Calculated properties

hexagonal PdTe (10-10), 10.8 Å thick film by HSE03 → computed band gap 0.00 eV [experiment: bulk PdTe (P63/mmc): band gap 0 eV (a metal, no gap)]
CdHgTe2 in I-42d, (110) surface, 6.9 Å film by HSE06 → computed band gap 1.78 eV
Au1 O8 Rb1 S2 in P-1, triclinic, neutral Au_i, 36-atom supercell, elemental reference states by SevenNet-0 (machine-learned potential) → formation enthalpy 0.60 eV
As1 Bi3 O3 S5 Sb3 in Cm, monoclinic, well-separated dopants by r²SCAN+D3(BJ) → shortest As–As distance 6.867 Å
CaZnAs in C2/m, (010) surface, 10.5 Å film by r2SCAN → IP 3.50 eV
SrMoO3 in Imma by HSE06 → electronic DOS in a window of about ±0.4 eV centered on the Fermi energy 0.273 states/eV per atom
Ca3Ag2Zn2P4 in P-3m1, La substituting for Ca (next to 3 Ag, 6 P and 3 Zn), 1 in 9 by r2SCAN → ΔE_sub -0.10 eV
Hf1 Ni2 Si2 in P4/nmm, tetragonal, Zr_Hf, on 1 of 8 sublattice sites by MS-PBEl (remark: doubtful: it includes the strain energy of another functional's geometry) → ΔE_sub -0.34 eV
In3AlP2As2 in Amm2, N substituting for As, 1 in 8 by optB88-vdW (remark: doubtful: it includes the strain energy of another functional's geometry) → ΔE_sub 0.58 eV
ScPt2Zn2Ga2 in R-3m, neutral Zn-on-Sc antisite, 28-atom cell by r2SCAN → electronic DOS in a window of about ±0.4 eV centered on the Fermi energy 0.362 states/eV per atom
CoNb3S6 in P6322, Cd substituting for Co, 1 in 4 by r²SCAN+rVV10 → electronic DOS in a window of about ±0.4 eV centered on the Fermi energy 0.372 states/eV per atom
AuAgIn, (001) film, about 9 Å thick, with Cu for the outermost Au by mBEEF (remark: doubtful) → electronic DOS in a window of about ±0.2 eV centered on the Fermi energy 0.307 states/eV per atom
V6RhGa in Pm-3 by r2SCAN → electronic DOS in a window of about ±0.4 eV centered on the Fermi energy 1.014 states/eV per atom
Ca1 Pt2 (10-10) in P63/mmc, hexagonal, 13.9 Å thick film by r²SCAN+SOC (remark: doubtful: it includes the strain energy of another functional's geometry) → specific surface energy 1.37 J/m2
Ag1 Hf1 Rh2 in P4/mmm, tetragonal, neutral Hf_Ag, 32 atoms per supercell by PBEsol (remark: doubtful) → electronic DOS in a window of about ±0.4 eV centered on the Fermi energy 0.464 states/eV per atom
Mg6 Pd5 Sn1 (010) in Immm, orthorhombic, 10.0 Å thick film by optPBE-vdW → electronic DOS in a window of about ±0.2 eV centered on the Fermi energy 0.369 states/eV per atom